[r²SCAN] Ta4CN3 (space group Fdd2): calculated E_gap = 0.00 eV
[HSE] AlScO3 (space group P63/mmc, no. 194): calculated E_gap = 5.93 eV
[HSE] Li2GaAlS4 (space group I-4): calculated E_gap = 4.59 eV
[HSE] AgAcBaTe3 (space group Pnma, no. 62): calculated E_gap = 1.80 eV
[G0W0 with spin-orbit coupling] CaPbS2 (space group I41/amd): calculated E_gap = 1.74 eV
[HSE] LaScO3 (space group P63/mmc): calculated E_gap = 4.92 eV [measured: LaScO3 (Pnma): band gap = 6.0 eV (onset of optical conductivity)]
[HSE] CsLaTe4 (space group P4/nbm): calculated E_gap = 1.01 eV
[r²SCAN+rVV10] Rb2ZrSb2Te6 (space group C2/m): calculated E_gap = 0.94 eV